Simulation summary

r2SCAN run on Ti5TcO12 (P-421m, no. 113) finished: volume per atom = 10.5 Å3/atom
r2SCAN run on YSi2 (yttrium disilicide) (Cmcm, no. 63) finished: volume per atom = 20.2 Å3/atom; vs measured: YSi2 (P6/mmm): volume 17.53 Å³/atom (diffraction)
r2SCAN run on Mg2BeB5 (R-3m, no. 166) finished: volume per atom = 8.9 Å3/atom
r2SCAN run on La31SnO32Se8S16 (Pmm2, no. 25) finished: volume per atom = 20.5 Å3/atom
r2SCAN run on Bi2Zr6O15 (Pc) finished: volume per atom = 12.8 Å3/atom
r2SCAN+U+rVV10 run on Mn2O2(SeO3) (P-1, no. 2) finished: volume per atom = 12.6 Å3/atom
r2SCAN+rVV10 run on SnGe2S3 (P21/m, no. 11) finished: volume per atom = 22.2 Å3/atom
r2SCAN run on HfTa2VPbB4 (Immm, no. 71) finished: volume per atom = 13.1 Å3/atom
r2SCAN run on CuCd2InS4 (I-42m, no. 121) finished: volume per atom = 23.2 Å3/atom
r2SCAN+rVV10 run on patrónite (vanadium tetrasulfide) finished: volume per atom = 21.0 Å3/atom; vs measured: volume 20.99 Å³/atom (diffraction)
r2SCAN+U run on MgMo2O4 (Fd-3m, no. 227) finished: volume per atom = 12.1 Å3/atom
r2SCAN run on K2ZnB2O5 (C2/c, no. 15) finished: volume per atom = 13.9 Å3/atom
r2SCAN run on Tl2Zr6N5 (P-3m1, no. 164) finished: volume per atom = 14.9 Å3/atom
r2SCAN run on Hf2ZrTa2Fe2Os5Ir3Al5 (C2, no. 5) finished: volume per atom = 14.8 Å3/atom
r2SCAN run on Gd2AlO3N (I4mm, no. 107) finished: volume per atom = 11.7 Å3/atom
r2SCAN run on Tm6Ta5C11 (R-3m, no. 166) finished: volume per atom = 12.9 Å3/atom